We ran PBEsol on Pt3Al in R-3m and found that its volume is 14.5 Å³/atom. When BeIn2SnAs2P2 in C2 (pressurized to 3 GPa) is calculated with HSE06, the volume is 22.9 Å³/atom. In the lab, NbSi2 (P6222) shows a volume of 14.60 Å³/atom (diffraction). When NbSi2 in Cmcm is calculated with LDA, the volume is 14.5 Å³/atom. When Co4P4SeS3 in R3 is calculated with PBE0-1/3, the volume is 13.4 Å³/atom. When ordered C2Si0.5Ge2.5 in Cm is calculated with HSE06, the volume is 13.4 Å³/atom. When unstrained ZrTe (P-6m2) is measured, the volume is 23.68 Å³/atom (diffraction). We ran rev-vdW-DF2 on WC-type ZrTe (+2.4% (10-10) biaxial strain) and found that its volume is 24.5 Å³/atom. We ran r²SCAN on LiVN2 in I-42d and found that its volume is 11.2 Å³/atom. When rock-salt MgSe in Fm-3m (+2.4% [001] uniaxial strain) is calculated with PBEsol+D3, the volume is 20.6 Å³/atom. When Ca2MgN2 in C2/m (-0.5% (001) biaxial strain) is calculated with PBEsol, the volume is 16.9 Å³/atom. We ran PBEsol on kesterite Ag2ZnSnS4 (pressurized to 2 GPa) and found that its volume is 21.7 Å³/atom. When ordered Li2S0.5Se0.5 in P4/mmm is calculated with PET-MAD-S 1.6 (machine-learned potential), the volume is 16.6 Å³/atom. We ran LDA on Sn2PbSi in P-6m2 and found that its volume is 30.1 Å³/atom. When SrCu2O2 in I41/amd (+1.6% [110] uniaxial strain) is calculated with rigid-ion Morse (force field) (remark: doubtful: it relaxed to a cell whose proportions differ from the given one's by over 8%), the volume is 13.7 Å³/atom. When Hg3ZnSe2Te2 in R3m is calculated with optPBE-vdW, the volume is 32.4 Å³/atom. When TaNi5 in P-62m (-1.5% [0001] uniaxial strain) is calculated with optB86b-vdW, the volume is 11.6 Å³/atom. We ran WC on SnPb3S3Se in Pmmm and found that its volume is 26.4 Å³/atom. When MoRh6Si in P4/mmm is calculated with PET-OMAD-S (machine-learned potential), the volume is 13.4 Å³/atom. When SrBi5 in C2/m is calculated with PBEsol, the volume is 32.1 Å³/atom. We ran PET-MAD-S 1.6 (machine-learned potential) on BeCu2SnSeS3 in P1 and found that its volume is 19.1 Å³/atom. When Rb2SnCl6 (Fm-3m) is measured, the volume is 28.94 Å³/atom (diffraction). When vacancy-ordered double perovskite Rb2SnCl6 is calculated with r²SCAN+SOC, the volume is 29.3 Å³/atom. When ThSe2Cl2 in C2/m is calculated with rVV10, the volume is 29.6 Å³/atom. When Cd3ZnS2Se2 in R3m is calculated with HSE06, the volume is 25.7 Å³/atom. When ordered Mg0.5Zn0.5Te in P-4m2 (+1.2% [001] uniaxial strain) is calculated with TM, the volume is 30.5 Å³/atom. When AlBN2 in Cm (+1% (010) biaxial strain) is calculated with r²SCAN+rVV10, the volume is 8.8 Å³/atom.